Benchmark for Dy3Ga5O12 (Ia-3d)

Density: measured: 7.25 g/cm³ (garnet) | calculated: r²SCAN 7.4 g/cm³; HSE06 7.39 g/cm³
Static dielectric constant: measured: 12.15 (ceramic, at 14.6 GHz); 12.36 (two-terminal capacitance at 1 MHz) | calculated: r2SCANh 12.2; HSE06 12.7; RPBE 15.7; PBE0 12.6; PBE 14.4; r²SCAN 12.6; revPBE+D3 13.5; BLYP 15.2; r2SCAN+rVV10 12.3; LDA 12.6; revPBE 15.3; r2SCAN+D3 12.3; PBEsol 13.3; B3LYP 13.4
Volume: measured: 11.65 Å³/atom (300 K, diffraction) | calculated: RPBE 12.29 Å³/atom; HSE06 11.55 Å³/atom; r2SCANh 11.45 Å³/atom; revPBE 12.19 Å³/atom; r2SCAN0 11.34 Å³/atom; PBEsol 11.5 Å³/atom; r2SCAN+rVV10 11.44 Å³/atom; PBE0 11.55 Å³/atom; revPBE+D3 11.74 Å³/atom; r²SCAN 11.54 Å³/atom; HSE06+D3 11.29 Å³/atom; B3LYP 11.87 Å³/atom; PBE 11.95 Å³/atom; LDA 11.14 Å³/atom
Lattice constant a: measured: 12.311 Å (cubic garnet, 300 K, powder XRD); 12.307 Å (garnet, 298 K) | calculated: PBE 12.41 Å; r²SCAN 12.27 Å; r2SCANh 12.24 Å; RPBE 12.53 Å; PBEsol 12.25 Å; LDA 12.12 Å; HSEsol 12.17 Å; r2SCAN+D3 12.23 Å; HSE06 12.27 Å; r2SCAN0 12.2 Å; r2SCAN+D4 12.23 Å; revPBE 12.49 Å; PBE0 12.27 Å; HSE06+D3 12.18 Å